Computed values

With r2SCAN, we obtain for Al₂ZrO₅ (space group Cmcm) a shear modulus of 120 GPa and a Young modulus of 300 GPa.
With r2SCAN, we obtain for MoMn₄C₂ (space group P2₁) a shear modulus of 90 GPa and a Young modulus of 215 GPa.
Calculations on MnVO₃ (space group Cc) with r²SCAN+U yield a shear modulus of 79 GPa and a Young modulus of 205 GPa.
Calculations on NiZnP2 (space group Cmcm) with r2SCAN yield a shear modulus of 33 GPa and a Young modulus of 88 GPa.
With r2SCAN, we obtain for Mn₂GaC (space group P6₃/mmc) a shear modulus of 94 GPa and a Young modulus of 237 GPa.
Calculations on La₂MnRuP₂O₂ (space group P-4m2) with r2SCAN yield a shear modulus of 53 GPa and a Young modulus of 135 GPa.
Calculations on Mo₂FeCoPt₄ (space group P4/mmm) with r2SCAN yield a shear modulus of 132 GPa and a Young modulus of 336 GPa.
Measurements on MnO (cubic, Fm-3m) find a Young's modulus of 173 GPa (293 K, polycrystal average from single-crystal data). Measurements on MnO (rock salt, Fm-3m) find a shear modulus of 69 GPa (280 K, Hill average of single-crystal constants, pulse ultrasonics). Calculations on MnO (space group P6₃/mmc) with r²SCAN+U yield a shear modulus of 32 GPa and a Young modulus of 89 GPa.
In experiments on Ge (Fd-3m), the shear modulus is 55.3 GPa and the Young's modulus is 130.3 GPa (cubic, 298 K). Calculations on α-Ge with r2SCAN yield a shear modulus of 55 GPa and a Young modulus of 132 GPa.
With r2SCAN, we obtain for Co7H (space group R-3m) a shear modulus of 98 GPa and a Young modulus of 253 GPa.
Calculations on ScIrO₄ (space group I4₁md) with r2SCAN yield a shear modulus of 80 GPa and a Young modulus of 214 GPa.
With r2SCAN, we obtain for V₃Rh₂ (space group I4/mmm) a shear modulus of 61 GPa and a Young modulus of 166 GPa.
With r2SCAN, we obtain for FeCo₈Ir₃B₄ (space group Pm) a shear modulus of 73 GPa and a Young modulus of 200 GPa.
With r2SCAN, we obtain for TiNbC₂ (space group R-3m) a shear modulus of 210 GPa and a Young modulus of 507 GPa.
Calculations on MgAl₂Se₄ (space group Pnma) with r2SCAN yield a shear modulus of 30 GPa and a Young modulus of 77 GPa.
Calculations on CrSeI (space group I4₁md) with r²SCAN+rVV10 yield a shear modulus of 24 GPa and a Young modulus of 59 GPa.
With r²SCAN+U, we obtain for Mo₅O₁₂ (space group Pbcn) a shear modulus of 25 GPa and a Young modulus of 63 GPa.
With r²SCAN+rVV10, we obtain for BiCd₃Br₃ (space group Pm) a shear modulus of 6 GPa and a Young modulus of 17 GPa.
Calculations on LiV₂Mo₄N₈ (space group Cmcm) with PBEsol yield a shear modulus of 179 GPa and a Young modulus of 441 GPa.
Calculations on Li₃Y₂InF₁₂ (space group I4₁/a) with r2SCAN yield a shear modulus of 33 GPa and a Young modulus of 88 GPa.
Calculations on MoAsO4 (space group P21/c) with r²SCAN+U yield a shear modulus of 27 GPa and a Young modulus of 71 GPa.
With r2SCAN, we obtain for AlWN3 (space group R-3) a shear modulus of 132 GPa and a Young modulus of 336 GPa.
With r2SCAN, we obtain for Mo₂MnAl₂B₂ (space group Cmmm) a shear modulus of 123 GPa and a Young modulus of 303 GPa.
Calculations on MnCo₂Cu₂Be₂Ga (space group P4/mmm) with r2SCAN yield a shear modulus of 80 GPa and a Young modulus of 204 GPa.
Calculations on Cr3Ru4Zn (space group Im-3m) with r2SCAN yield a shear modulus of 81 GPa and a Young modulus of 216 GPa.
With r2SCAN, we obtain for PbHfF₈ (space group I-4m2) a shear modulus of 38 GPa and a Young modulus of 99 GPa.
With r²SCAN+rVV10, we obtain for Ni₄Pd (space group Cm) a shear modulus of 92 GPa and a Young modulus of 242 GPa.
With r²SCAN+U, we obtain for Mg₂TiO₃ (space group P-3m1) a shear modulus of 124 GPa and a Young modulus of 296 GPa.
Calculations on Tl₄Ca₃O₉ (space group Cm) with r2SCAN yield a shear modulus of 42 GPa and a Young modulus of 112 GPa.
With r2SCAN, we obtain for CoSn (space group R-3m) a shear modulus of 25 GPa and a Young modulus of 67 GPa.
Calculations on doubly ordered perovskite NaLaMgWO₆ (space group P2₁) with r2SCAN yield a shear modulus of 73.7 GPa and a Young modulus of 187 GPa.
With r²SCAN+rVV10, we obtain for Mg₂Cr₃MoTe₈ (space group R-3m) a shear modulus of 21 GPa and a Young modulus of 57 GPa.